Calculated properties

- TiSnS4 in P3m1, -0.75% uniaxial strain along [11-20]: SevenNet-0+D3(BJ) (machine-learned potential) volume per atom 20 Å^3/atom
- ZrTa₂W₂Cr in #12: DFT-PBEsol volume per atom 17 Å^3/atom
- Rb4Au7Sn2 in R-3m, +0.75% uniaxial strain along [0001]: DFT (r2SCAN) volume per atom 31 Å^3/atom; vs observed: unstrained Rb4Au7Sn2 (R-3m): volume 29.88 Å³/atom (diffraction)
- PtAl₅ in #123: EAM (force field) volume per atom 16 Å^3/atom
- GeSnC in #156: WC volume per atom 19 Å^3/atom
- NbW2Mo in C2/m, C2/m order with 67% unlike pairs: DFT-PBEsol volume per atom 16 Å^3/atom
- PbSi₅C₆ in #156: PET-OMat-S (machine-learned potential) volume per atom 12 Å^3/atom
- CdHgSnSe₄ in #82: DFT-PBEsol volume per atom 28 Å^3/atom
- Ga2PAs in P3m1, P3m1 order with 17% unlike pairs: DFT-PBEsol volume per atom 21 Å^3/atom
- SnSi7 in Pm, -1.5% biaxial strain in the (001) plane: GFN1-xTB (tight binding) volume per atom 23 Å^3/atom
- NbWO4 in Cmmm, at 2 GPa: DFT-PBEsol volume per atom 11 Å^3/atom
- Ag₃Cu₄Al₃ in #156: PET-MAD-S 1.6 (machine-learned potential) volume per atom 14 Å^3/atom
- Cd3GaN in Pm-3m: DFT-PBEsol volume per atom 19 Å^3/atom
- WMoGeSi₃ in #38: DFT-PBEsol volume per atom 14 Å^3/atom
- AlB2-type titanium diboride: WC volume per atom 8 Å^3/atom; vs observed: volume 8.59 Å³/atom (diffraction)
- Ba3ZrSn2O9 in P-3m1: DFT-PBE volume per atom 15 Å^3/atom